1. CsAgCaH4 (I4mm): DFT-r2SCAN atomic volume 20 Å³/atom
2. WFe3Si2 (P4/mmm), +1.5% uniaxial strain along [100]: DFT-r2SCAN atomic volume 11 Å³/atom
3. RbSrSb (P4/nmm): DFT-HSE06 atomic volume 46 Å³/atom
4. Hf2CuGe (P4/mmm): HSEsol atomic volume 17 Å³/atom
5. germanium carbide (GeC) (P-6m2), -2% biaxial strain in the (0001) plane: DFT (LDA) atomic volume 11 Å³/atom
6. LaCuSb2 (P4/nmm): r²SCAN+SOC atomic volume 25 Å³/atom
7. MoAlN2 (I41/amd): DFT-HSE06 atomic volume 9 Å³/atom
8. HfRuFeSi (Imm2): HISS atomic volume 13 Å³/atom
9. Hg2AuCu (P4/mmm): MACE-MPA-0 (machine-learned potential) atomic volume 19 Å³/atom
10. half-Heusler ErPdBi: PET-OMat-S (machine-learned potential) atomic volume 25 Å³/atom
11. Zr4PdAu (I422): MS-B86bl atomic volume 21 Å³/atom
12. Mo2SiP (P4mm): DFT-HSE06 atomic volume 14 Å³/atom
13. CoPt3 (C2/m), +1.2% biaxial strain in the (001) plane: DFT-PBEsol atomic volume 14 Å³/atom [experiment: unstrained CoPt3 (Pm-3m): volume = 14.06 Å³/atom (diffraction)]
14. Ba2LaBiO6 (R-3): DFT-PBEsol atomic volume 17 Å³/atom
15. gallium bismuthide (GaBi) (Fm-3m): r²SCAN+rVV10 atomic volume 26 Å³/atom
16. Rb2SeCl4IBr (I4mm): DFT-PBEsol atomic volume 31 Å³/atom